Computed values

- Sc2In2GaN5 (space group R3m), -0.75% biaxial strain in the (0001) plane: BLYP V/N 12.2 A^3/atom
- Sc5Al2P7 (scandium aluminum phosphide) (space group C2/m): vdW-DF-cx theoretical band-gap energy 0.00 eV
- PbHgSeTe (space group P3m1): DFT (PBE) crystallographic density Dx 6.506 g/cm3, average nearest-neighbor distance 2.841 Å, unit-cell edge length a 4.736 Å, unit-cell parameter c 8.073 Å, average distance from the Pb site to its 4 nearest neighbors 3.037 Å
- WMoS4 (space group Pm), +1.5% biaxial strain in the (001) plane: rev-vdW-DF2 V/N 18.4 A^3/atom
- In4PAs3 (space group P3m1): DFT (PBE) formation energy per atom -0.22 eV/atom
- Mn-Fe-Ni-Co compound MnFe3Ni3Co (space group Pmm2): WC magnetization M 1.77 μB/atom
- TiSnSe4, sheet: DFT (PBE) (remark: doubtful) N(E) within ~0.2 eV of EF 0.226 states/eV per atom
- TaNbCN (space group Pmm2): PET-OMat-S (machine-learned potential) formation energy per atom -0.76 eV/atom
- WMoO6 (tungsten molybdenum oxide) (space group Amm2), uniaxially strained by +1.5% along [010]: DFT (r2SCAN) E_strain 0.939 meV atom⁻¹, axial stress under uniaxial loading (tensile positive) 1.653 GPa
- PtSn4-type IrSn4, +1.5% (001) biaxial strain: DFT (PBEsol) V/N 23.0 A^3/atom; vs observed: unstrained IrSn4 (I41/acd): volume = 22.66 Å³/atom (diffraction)
- AuNiAl4 (space group Cccm): PET-OMat-S (machine-learned potential) (remark: without LO-TO splitting) top zone-centre optical mode 344 cm^-1
- Hf2N2O (space group Cc): DFT (PBE) (remark: doubtful) CBM effective mass 1.01 m_e